{"compound": "Sn₂WFe", "space_group": "P2₁", "system": "under biaxial strain of +1.6% in the (010) plane", "method": "DFT-PBEsol", "atomic volume [Å³/atom]": 17.9}
{"compound": "T1-phase sodium niobate", "lab value": "NaNbO3 (Pbcm): volume 11.92 Å³/atom (diffraction)", "method": "DFT-PBEsol", "atomic volume [Å³/atom]": 11.8}
{"compound": "NbTi₃Hf₂N₆", "space_group": "C2/m", "system": "under biaxial strain of +1% in the (001) plane", "method": "PET-MAD-S 1.6 (machine-learned potential)", "atomic volume [Å³/atom]": 10.7}
{"compound": "FeLiTl₂F₆", "space_group": "P3̄m1", "method": "DFT-PBE", "atomic volume [Å³/atom]": 16.4}
{"compound": "ordered Mg₀.₅Hg₀.₂₅Zn₀.₂₅O", "space_group": "P4/mmm", "method": "MACE-MPA-0 (machine-learned potential)", "atomic volume [Å³/atom]": 11.5}
{"compound": "PbSiC₂", "space_group": "P6₃mc", "method": "PET-OMAD-S (machine-learned potential)", "atomic volume [Å³/atom]": 14.0}
{"compound": "AlGaInN₃", "space_group": "Cmc2₁", "system": "external pressure of 5 GPa", "method": "MACE-MPA-0 (machine-learned potential)", "atomic volume [Å³/atom]": 12.2}
{"compound": "CrNaK₃Cl₆", "space_group": "R3̄m", "system": "external pressure of 8 GPa", "method": "DFT (LDA)", "atomic volume [Å³/atom]": 21.0}
{"compound": "D019 Ti3Ga", "space_group": "P63/mmc", "system": "+1.5% uniaxial strain along [11-20]", "lab value": "unstrained Ti3Ga (P63/mmc): volume 16.54 Å³/atom (diffraction)", "method": "rev-vdW-DF2", "atomic volume [Å³/atom]": 16.2}
{"compound": "TiAs", "space_group": "P63/mmc", "system": "-0.5% uniaxial strain along [1-100]", "method": "DFT-PBE", "atomic volume [Å³/atom]": 17.4}
{"compound": "ordered Na₁.₅Li₀.₅MnO₃", "space_group": "P3̄1m", "method": "PBE+U", "atomic volume [Å³/atom]": 10.4}
{"compound": "NbVS₄", "space_group": "Cmmm", "system": "under biaxial strain of +3% in the (001) plane", "method": "MACE-MPA-0 (machine-learned potential)", "atomic volume [Å³/atom]": 19.7}
{"compound": "RuCoNiSi6", "space_group": "P3m1", "method": "MACE-MPA-0 (machine-learned potential)", "atomic volume [Å³/atom]": 13.8}
{"compound": "Zr₂HfSe₆", "space_group": "Immm", "method": "MACE-MPA-0 (machine-learned potential)", "remark": "doubtful: it relaxed to a cell whose proportions differ from the given one's by over 8%", "atomic volume [Å³/atom]": 23.2}
{"compound": "TaLaBa₂O₆", "space_group": "R3̄", "system": "under biaxial strain of +1% in the (0001) plane", "method": "DFT-PBEsol", "atomic volume [Å³/atom]": 16.1}
{"compound": "ordered Sn₀.₂Si₀.₈C", "space_group": "Cm", "system": "-1% axial strain in the [010] direction", "method": "PET-OMAD-S (machine-learned potential)", "atomic volume [Å³/atom]": 11.2}
{"compound": "ordered CuIn₀.₅Ga₀.₅Se₂", "space_group": "Aem2", "method": "MACE-MPA-0 (machine-learned potential)", "atomic volume [Å³/atom]": 24.2}
{"compound": "Ti₃NbO₈", "space_group": "Pmm2", "system": "under biaxial strain of +3% in the (100) plane", "method": "DFT-PBEsol", "atomic volume [Å³/atom]": 17.9}
{"compound": "NaLaSbI", "space_group": "P4/mmm", "method": "PET-OMat-S (machine-learned potential)", "atomic volume [Å³/atom]": 35.2}
{"compound": "β-gallium oxide", "system": "+3% axial strain in the [010] direction", "lab value": "unstrained Ga2O3 (C2/m): volume 10.44 Å³/atom (273 K, diffraction)", "method": "DFT-PBE", "atomic volume [Å³/atom]": 11.1}
{"compound": "ordered Ba₀.₅Sr₀.₅TiO₃", "space_group": "Fm3̄m", "method": "MACE-MPA-0 (machine-learned potential)", "atomic volume [Å³/atom]": 12.7}
{"compound": "GeSi2", "space_group": "C2/m", "system": "-4.5% biaxial strain in the (001) plane", "method": "Tersoff (force field)", "atomic volume [Å³/atom]": 19.5}
{"compound": "Zn₂AgAu", "space_group": "Fm3̄m", "lab value": "volume 15.60 Å³/atom (diffraction)", "method": "PBE+D3(BJ)", "atomic volume [Å³/atom]": 15.3}
{"compound": "Ga3AlP2As2", "space_group": "Amm2", "system": "+2.4% uniaxial strain along [010]", "method": "DFT-PBE", "atomic volume [Å³/atom]": 22.5}
{"compound": "TiVSiGe", "space_group": "Pmm2", "method": "DFT-r2SCAN", "remark": "doubtful: it relaxed to a cell whose proportions differ from the given one's by over 8%", "atomic volume [Å³/atom]": 14.4}
{"compound": "MnCoPtNi", "space_group": "Pmmm", "system": "-0.75% biaxial strain in the (100) plane", "method": "MACE-MPA-0 (machine-learned potential)", "atomic volume [Å³/atom]": 12.8}
{"compound": "HfTiSi2", "space_group": "Cmmm", "method": "DFT-PBEsol", "atomic volume [Å³/atom]": 15.7}
{"compound": "AlSc₂N₃", "space_group": "Immm", "system": "under biaxial strain of +3% in the (001) plane", "method": "DFT-r2SCAN", "atomic volume [Å³/atom]": 11.0}
{"compound": "Nb₃SnPb₂O₉", "space_group": "P4/mmm", "method": "MACE-MPA-0 (machine-learned potential)", "atomic volume [Å³/atom]": 13.9}
{"compound": "zinc-blende gallium nitride", "space_group": "F4̄3m", "system": "under biaxial strain of +3% in the (110) plane", "lab value": "unstrained GaN (P63mc): volume 11.52 Å³/atom (diffraction)", "method": "DFT (LDA)", "atomic volume [Å³/atom]": 12.0}
{"compound": "Ga₂ZnAs₂", "space_group": "Cmmm", "method": "PET-OMat-S (machine-learned potential)", "atomic volume [Å³/atom]": 19.8}
{"compound": "Ta₂SrBa₃O₉", "space_group": "P6₃/mmc", "system": "under biaxial strain of -2.4% in the (101̄0) plane", "lab value": "unstrained Ta2SrBa3O9 (P63/mmc): volume 16.34 Å³/atom (diffraction)", "method": "DFT-PBEsol", "atomic volume [Å³/atom]": 15.9}